Computed values

Q: What does PET-OMat-S (machine-learned potential) give for BaLu2Ag3 (space group P4/mmm)?
A: The shear modulus (VRH average) is 20.18 GPa, the polycrystalline Young's modulus (Hill) is 52.84 GPa, the elastic stiffness constant C11 is 68.06 GPa, the elastic stiffness constant C12 is 35.41 GPa, the elastic stiffness constant C13 is 33.25 GPa and the elastic stiffness constant C33 is 76.04 GPa.

Q: What does WC give for CdI2-type PdTe2 (+2% uniaxial strain along [11-20])?
A: The D(E) averaged from about 0.2 eV below to about 0.2 eV above EF is 0.491 states/eV per atom and the average vF is 6.288 10⁵ m/s.

Q: What does PBEsol on HSE06 bands+SOC give for TaTe2H (space group R3m) (remark: doubtful)?
A: The orientation-averaged mobility of holes at 300 K is 79.74 cm²/(V s), the hole mobility in the ab plane at 300 K is 96.46 cm²/(V s) and the c-axis μp at 300 K is 46.31 cm²/(V s).

Q: What does HSE06 hybrid DFT give for AuFr2Cl5 (space group P4/mmm) (remark: doubtful: it relaxed to a cell whose proportions differ from the given one's by over 8%)?
A: The lowest optical-branch frequency at the BZ center (negative for an imaginary mode) is 16.13 cm-1.

Task: estimate the DFT (PBEsol) result for RhSrNaF6 (space group P312).
Answer: B0 58 GPa

Task: estimate the BLYP result for Mo2Ti (space group Fd-3m).
Answer: D(E) averaged from about 0.2 eV below to about 0.2 eV above EF 0.645 states/eV per atom

Task: estimate the SOGGA result for PtPd3 (space group R-3m).
Answer: atomic volume 14.5 Å³ per atom

Q: What does optPBE-vdW give for PtMo2Ti3 (space group P4/mmm) (remark: without LO-TO splitting)?
A: The ω_max(Γ) is 286 cm-1.

Q: What does optB88-vdW give for NiPd2Sc3 (space group P4/mmm)?
A: The D(E) averaged from about 0.2 eV below to about 0.2 eV above EF is 0.643 states/eV per atom.

In experiments on TiS2 (C2/m), the volume is 39.12 Å³/atom (diffraction).
Q: What does DFT-LDA give for cubic TiS2?
A: The atomic volume is 17.8 Å³ per atom.

Q: What does HSE06+D3(BJ) give for C6Br4O6Ru2 (space group C2/m) (at 1 GPa)?
A: The calculated bandgap is 3.51 eV.

Task: estimate the r2SCAN+D3(BJ) result for Fr2AsOClF4 (space group I4mm) (remark: doubtful).
Answer: mh* (harmonic average over directions) 5.090 m0

Q: What does rVV10 give for Nb3SeTe8 (space group C2/m)?
A: The D(E) averaged from about 0.4 eV below to about 0.4 eV above EF is 0.725 states/eV per atom, the shear modulus (VRH average) is 16.92 GPa, the polycrystalline Young's modulus (Hill) is 44.09 GPa and the Poisson's ratio (Voigt–Reuss–Hill average) is 0.303.

Task: estimate the r2SCAN+SOC result for Hf3Zr3Ge2Si (space group P-62m).
Answer: atomic volume 19.6 Å³ per atom

Task: estimate the DFT (PBEsol) result for Ta2LiRbO6 (space group Pmm2).
Answer: static k value 51.4

Task: estimate the HSE06 hybrid DFT result for Ga3P2As (space group Pmn2_1) (on the lattice of Al3P2As).
Answer: calculated bandgap 2.06 eV

Q: What does r2SCAN+SOC give for TiMo2CN2 (space group I4mm)?
A: The D(E) averaged from about 0.2 eV below to about 0.2 eV above EF is 0.349 states/eV per atom.

Q: What does DFT-LDA give for rock-salt TiC (space group Fm-3m) (+1.5% uniaxial strain along [001])?
A: The D(E) averaged from about 0.2 eV below to about 0.2 eV above EF is 0.146 states/eV per atom, the energy relative to the unstrained structure is 3.464 meV per atom and the applied uniaxial stress (σ > 0 for tension) is 7.533 GPa.

Task: estimate the PET-OMat-S (machine-learned potential) result for BiLaNa2S4 (space group P2/m) (+0.5% uniaxial strain along [100]).
Answer: atomic volume 25.2 Å³ per atom

Task: estimate the r2SCAN+SOC result for VNb2 (space group I4/mmm).
Answer: atomic volume 16.5 Å³ per atom

Task: estimate the r2SCAN meta-GGA result for LuKSe2 (space group P-3m1) (+1% biaxial strain in the (10-10) plane).
Answer: static k value 11.6

Q: What does HSE06 hybrid DFT give for TiCdCu2S4 (space group I-42m)?
A: The me* is 0.82 m0.

Q: What does DFT (PBEsol) give for YFCl2 (space group C2/c)?
A: The maximum zone-centre vibrational frequency of the computational cell is 469.6 cm-1.

Q: What does MACE-MPA-0 (machine-learned potential) give for ZrYBa2O6 (space group C2/m) (-2.4% biaxial strain in the (001) plane)?
A: The lowest optical-branch frequency at the BZ center (negative for an imaginary mode) is 50.13 cm-1.